DFT results

Compound, Symmetry, System, Method, Calculated electronic band gap [eV], expt.
Ga2SeS, "P-6m2, hexagonal", -2.4% uniaxial deformation along [11-20], LDA, 1.00, -
HfO2, "Pbca, orthorhombic", -, r2SCAN, 4.85, HfO2 (phase not stated): band gap = 5.8 eV (approximate value)
TiMoSi2, "Pmmm, orthorhombic", -, PW91, 0.00, -
orthorhombic BaTiO3, -, "(010) plane strained biaxially by +1.5%, remaining dimensions unchanged", HSE06, 3.51, "unstrained BaTiO3 (perovskite, P4mm): band gap = 3.3 eV (approximate)"
hexagonal MoP, -, P = 5 GPa, PBE, 0.00, "MoP (P-6m2) at ambient pressure: band gap = 0 eV (a metal, no gap)"
α-Si3N4, P31c, at 1.5 GPa, HSEsol, 5.97, "Si3N4 (P31c) at ambient pressure: optical gap = 5.6 eV (powder, diffuse reflectance edge)"
Al2CO, "P-6m2, hexagonal", -, HSEsol, 2.77, -
RbSr2AsI2, "P-6m2, hexagonal", -, HSE06@PBE, 1.51, -
InAlN2, "P-4m2, tetragonal", -, GW (G0W0@PBE), 2.07, "Al0.5In0.5N (alloy, wurtzite, P63mc): optical gap = 2.56 eV (film, sputtered on sapphire, degenerate n-type 10^20-10^21 cm-3, Burstein-Moss shifted)"
In3Ga2AlP6, "Cm, monoclinic", -, HSEsol, 1.54, -
InB2N3, "R32, rhombohedral", -, HSE06, 0.00, -
TiSnSe4, -, "sheet, on the lattice of HfSnSe4", LDA, 0.00, -